First-principles data

| Formula | Symmetry | System | measured | Theory | Remark | Mean electron effective mass [m_e] |
|---|---|---|---|---|---|---|
| GeSi<sub>3</sub>O<sub>8</sub> | C2/m | -0.5% biaxial strain in the (001) plane | - | DFT-PBEsol | - | 0.45 |
| Ga<sub>3</sub>AlO<sub>6</sub> | Cm | -3.6% uniaxial strain along [010] | - | DFT-PBE | - | 0.27 |
| LaScGeI2 | - | 2D sheet, with the lattice vectors of LaYGeI2 | - | DFT-PBEsol | - | 0.33 |
| cubic SrSnO<sub>3</sub> | Pm-3m | - | - | r2SCAN+SOC | - | 0.22 |
| α-Ge<sub>3</sub>N<sub>4</sub> | - | -0.75% uniaxial strain along [1-100] | - | DFT-PBEsol | - | 0.26 |
| MgTiO<sub>3</sub> | C2/m | - | - | rSCAN | doubtful | 5.38 |
| Ge<sub>5</sub>Si<sub>9</sub> | Cm | +3.6% shear strain between [001] and [010] | - | DFT-PBE | doubtful: the k-points may have missed a band edge, or a crossing of bands | 0.34 |
| CdZnW<sub>2</sub>O<sub>8</sub> | P2 | +2.4% uniaxial strain along [100] | - | DFT-PBEsol | doubtful | 1.86 |
| HgCl<sub>2</sub> | - | free-standing 2D crystal | - | DFT-r2SCAN | - | 0.66 |
| LiLa2FeO6 | R-3 | - | - | DFT-PBEsol | - | 1.09 |
| BaAlSiH | P3m1 | -0.5% biaxial strain in the (0001) plane | - | revPBE | - | 0.29 |
| RbKNb2O6 | P4/mmm | -0.8% uniaxial strain along [001] | - | DFT-r2SCAN | - | 0.42 |
| GaAlP<sub>2</sub> | R3m | +2% biaxial strain in the (11-20) plane | - | DFT-PBE | doubtful | 0.40 |
| LaScO<sub>3</sub> | P3m1 | at 8 GPa | - | AM05 | - | 1.07 |
| SnO<sub>2</sub> | C2/c | - | SnO2 (P42/mnm): electron mass 0.3 m_e (density-of-states) | optB88-vdW | - | 0.28 |
| cubic CsPbBr<sub>3</sub> | - | +1.5% shear strain between [110] and [001] | - | GLLB-SC | - | 0.24 |
| SrAl<sub>2</sub>HfO<sub>6</sub> | R32 | - | - | DFT (LDA) | - | 0.62 |
| CdZnGa<sub>4</sub>O<sub>8</sub> | F-43m | - | - | SCAN | - | 0.24 |
| Cd<sub>3</sub>HgZn<sub>2</sub>Te<sub>6</sub> | P3m1 | at 6 GPa | - | SCAN | - | 0.07 |
| α-LiH<sub>2</sub>N | - | at 6 GPa | - | DFT-PBEsol | - | 0.58 |
| Mg2SSe | R-3m | -1.2% biaxial strain in the (11-20) plane | - | DFT-PBEsol | - | 0.32 |
| BaPb3Al2Ta2O12 | I4mm | - | - | r2SCAN+rVV10 | doubtful | 0.44 |
| Mg<sub>2</sub>Zn<sub>2</sub>SeTe<sub>3</sub> | Pm | - | - | GLLB-SC | - | 0.14 |
| In<sub>2</sub>GaAl<sub>2</sub>Sb<sub>5</sub> | Cm | - | - | DFT-r2SCAN | - | 0.05 |
| Janus SnSSe | P3m1 | +1.2% uniaxial strain along [11-20] | - | PBE+D3(BJ) | - | 0.32 |
| Zn2HgTe3 | I-4m2 | - | - | DFT-PBEsol | - | 0.04 |
| matlockite PbFCl | - | at 6 GPa | - | r2SCAN+rVV10 | - | 0.39 |
| willemite-II Si<sub>3</sub>N<sub>4</sub> | - | - | Si3N4 (amorphous): electron mass 0.5 m_e (film, approximate value) | GFN1-xTB (tight binding) | - | 0.77 |
| AlB<sub>3</sub>P<sub>4</sub> | Imm2 | - | - | PBE+D3(BJ) | - | 0.19 |
| F12Li2TiW | R-3m, #166 | (0001)-plane biaxial strain: +3% | - | DFT (LDA) | doubtful | 8.36 |
| K<sub>4</sub>Cl<sub>3</sub>Br | R-3m | +3% biaxial strain in the (0001) plane | - | DFT-PBEsol | - | 0.42 |
| 3R-MoSe<sub>2</sub> | - | +1.5% biaxial strain in the (0001) plane, other dimensions held | MoSe2 (1H monolayer, P63/mmc): electron mass 0.8 m_e (monolayer, temperature dependence of Shubnikov-de Haas oscillation amplitude) | PBE+D3(BJ) | - | 0.63 |